Calculated properties

YAl3O6 [#146]; PBEsol (remark: doubtful); harmonic mean of the directional hole effective masses: 1.034 m0
CsCl-type CdLa; r2SCAN+SOC; electronic DOS in a window of about ±0.2 eV centered on the Fermi energy: 1.324 states/eV per atom; average Fermi velocity: 2.943 10⁵ m/s
rock salt indium phosphide [#225]; GFN1-xTB (tight binding); VRH shear modulus G: 51.13 GPa; E_VRH: 130.9 GPa; relative energy vs. the wurtzite polymorph: -13.99 meV/atom; vs experiment: InP (F-43m): shear modulus = 34.3 GPa (isotropic average of measured elastic constants), Young's modulus = 86 GPa
C11b Cr2Al, +2% uniaxial strain along [110]; PBE (remark: without LO-TO splitting); ω_max(Γ): 380 cm^-1
Ba2VNbO6 [P4/mmm], +0.75% uniaxial strain along [001]; MS2; electronic DOS in a window of about ±0.2 eV centered on the Fermi energy: 0.230 states/eV per atom; spin polarization P close to the Fermi level: 82.76 %
TaSi2C3 [#156], -1.6% biaxial strain in the (0001) plane; PET-MAD-S 1.6 (machine-learned potential); atomic volume: 11.3 Å³/atom
In6TeSe2S3 [Cm], -2.4% uniaxial strain along [100]; PBE+D3(BJ); harmonic mean of the directional hole effective masses: 0.190 m0; energy difference ΔE with respect to the unstrained lattice: 2.850 meV/atom; tension-positive uniaxial stress: -1.300 GPa
Ho2Co3GaSn4 [Cmc21]; PBE; E_f: -0.39 eV per atom
LiGa3 [#221], on the lattice of LiAl3; PBEsol+D3(BJ); electronic DOS in a window of about ±0.2 eV centered on the Fermi energy: 0.316 states/eV per atom
B2 CoTi [#221]; RPBE; electronic DOS in a window of about ±0.2 eV centered on the Fermi energy: 0.827 states/eV per atom; average Fermi velocity: 3.551 10⁵ m/s; spin polarization P close to the Fermi level: 50.84 %; highest spin magnetic moment among all atomic sites: 0.963 Bohr magnetons
LiVC2O6 [#155]; PBE+D2; total magnetic moment per atom: 0.20 μB per atom
W4MoN5 [#187], +1% biaxial strain in the (0001) plane; LAK; electronic DOS in a window of about ±0.2 eV centered on the Fermi energy: 0.549 states/eV per atom; energy difference ΔE with respect to the unstrained lattice: 3.922 meV/atom; average in-plane normal stress (+ tensile, − compressive): 6.519 GPa
GeSi5N8 [#6], -2% biaxial strain in the (001) plane; rSCAN; calculated electronic band gap: 4.83 eV
double perovskite Ba2CoWO6; PBEsol; a-axis length: 8.021 Å; theoretical density: 7.895 g cm⁻³; avg. NN distance rNN: 2.131 Å; smallest first-neighbour distance of barium: 2.837 Å; d_max from Ba to its first coordination shell: 2.837 Å; vs experiment: a = 8.106 Å (cubic double perovskite, rock-salt ordered, 300 K, neutron powder diffraction)
Li3Ag [Fm-3m], +0.8% biaxial strain in the (001) plane; MACE-MPA-0 (machine-learned potential); atomic volume: 17.2 Å³/atom
TiTaCo3Al3 [R-3m]; MACE-MPA-0 (machine-learned potential); atomic volume: 13.6 Å³/atom